NiAgCu2 intermetallic (#139); optB88-vdW; mean magnitude of the group velocity on the Fermi surface: 5.710 10⁵ m/s
rock-salt NZr (#225), +3.6% biaxial strain in the (001) plane; PET-OMAD-S (machine-learned potential); energy relative to the unstrained structure: 49.07 meV per atom; average in-plane stress (tensile positive): 16.89 GPa
CaPb3 (Pm-3m); PBEsol; DOS near EF (about ±0.2 eV): 0.375 states/eV per atom; VRH shear modulus G: 19.05 GPa; Young's modulus (Voigt–Reuss–Hill average): 49.95 GPa; stiffness matrix element C11: 62.41 GPa; stiffness matrix element C12: 34.74 GPa; stiffness matrix element C44: 23.61 GPa
Ga2AlP3 (gallium aluminum phosphide) (#156), on the lattice of Ga2AlAs3; GW (G₀W₀@PBE); theoretical direct band gap: 1.851 eV
PbPtSeTe (#160); PET-OMAD-S (machine-learned potential); volume: 24 Å3/atom
cristobalite-like BO4P; PBE0; theoretical direct band gap: 10.34 eV
zinc-blende BeS (#216), +2.4% uniaxial strain along [111]; GW (G₀W₀@PBE); theoretical direct band gap: 6.911 eV
alpha-GeTe (#160), at 2 GPa; MACE-MPA-0 (machine-learned potential); volume: 27 Å3/atom [observed: GeTe (Fm-3m) at ambient pressure: volume = 27.27 Å³/atom (diffraction)]
geikielite (MgTiO3) (R-3), at 2.5 GPa; rigid-ion Morse (force field); volume: 10 Å3/atom [observed: MgTiO3 (R-3) at ambient pressure: volume = 10.25 Å³/atom (diffraction)]
Ru, at 1.5 GPa; GFN1-xTB (tight binding); volume: 14 Å3/atom [observed: Ru (P63/mmc) at ambient pressure: volume = 13.57 Å³/atom (diffraction)]
Zr2Ga intermetallic (#140); PBEsol; volume: 20 Å3/atom [observed: volume = 20.39 Å³/atom (diffraction)]
CaGaHSi (#156), +3% biaxial strain in the (0001) plane; PBEsol on HSE06 bands with spin–orbit coupling; orientation-averaged electron mobility at room temperature: 183.4 cm2/V·s; μn (∥ strain plane, avg., 300 K): 243.1 cm2/V·s; μn (300 K, normal to strain plane): 64.11 cm2/V·s; orientation-averaged mobility of holes at room temperature: 442.4 cm2/V·s; 300 K average hole mobility in the plane of the applied strain: 486.1 cm2/V·s; component of the hole mobility tensor normal to the strained plane at room temperature: 354.9 cm2/V·s
zinc-blende CdS (F-43m), -2.4% biaxial strain in the (001) plane; revTPSS; direction-averaged hole mass mh (harmonic mean): 0.304 m_e; energy relative to the unstrained structure: 4.311 meV per atom; average in-plane stress (tensile positive): -1.093 GPa [observed: unstrained CdS (P63mc): hole mass = 0.8 m_e (300 K)]
HfFeSi (hafnium iron silicide) (#62); PET-OMAD-S (machine-learned potential); VRH shear modulus G: 87.87 GPa; Young's modulus (Voigt–Reuss–Hill average): 226.5 GPa; Poisson's ratio (Hill): 0.289; longitudinal wave speed cL in a polycrystal: 5.367 km/s; isotropic aggregate VS: 2.925 km/s; elastic Debye temperature θD: 401.7 K
fluorite-type H2Lu; PBEsol; a-axis lattice constant: 4.964 angstrom; density: 9.612 g cm⁻³; avg. NN distance rNN: 2.149 angstrom; average distance from Lu to its 8 nearest neighbors: 2.149 angstrom [observed: a = 5.033 Å (cubic fluorite-type, powder), density = 9.22 g/cm³ (fluorite)]
AlBP2 (#115), at 15 GPa; r2SCAN; theoretical band gap: 0.5 eV